Computed values

HSE06@PBE run on Cd2MgS3 (Imm2) finished: calculated band-gap energy = 2.73 eV
PET-MAD-S 1.6+D3(BJ) (machine-learned potential) run on indium phosphide, at 6 GPa finished: orientation-averaged phonon thermal conductivity at room temperature = 47.18 W/mK, isotropic average of the lattice thermal conductivity tensor at room temperature in the absence of isotopic disorder = 47.58 W/mK [experiment: InP (F-43m) at ambient pressure: thermal conductivity = 68 W/(m K) (300 K, handbook value)]
PBEsol run on greenockite (cadmium sulfide) finished: GH = 17.47 GPa, Young's modulus (Voigt–Reuss–Hill average) = 47.94 GPa, C11 = 87.00 GPa, C12 = 53.36 GPa, C13 = 45.90 GPa [experiment: shear modulus = 15 GPa (hexagonal, polycrystal, 293 K), Young's modulus = 41 GPa (polycrystal, 298 K), C11 = 83.1 GPa (single crystal, 298 K), C12 = 54 GPa (greenockite, single crystal, 298 K), C13 = 45.67 GPa (B4 (α-ZnS type), 300 K)]
PBEsol run on GeIrRuV (#99) finished: volume = 13.6 A^3/atom
HSE06@PBE run on rock-salt LiCl (Fm-3m) finished: calculated band-gap energy = 7.88 eV [experiment: band gap = 9.4 eV (rock salt, mostly low-temperature values)]
PBEsol run on LiF (Fm-3m), at 12 GPa finished: volume = 7.0 A^3/atom [experiment: LiF (Fm-3m) at ambient pressure: volume = 8.17 Å³/atom (diffraction)]
r2SCAN run on ordered AlP0.25Sb0.75 (#160) finished: volume = 27.1 A^3/atom
PBEsol run on ClFK2 (#123) finished: density = 2.167 g/cm3, average nearest-neighbor distance = 2.940 Å, mean bond length at the Cl site for 6-fold coordination = 2.940 Å, mean bond length at the F site for 6-fold coordination = 2.940 Å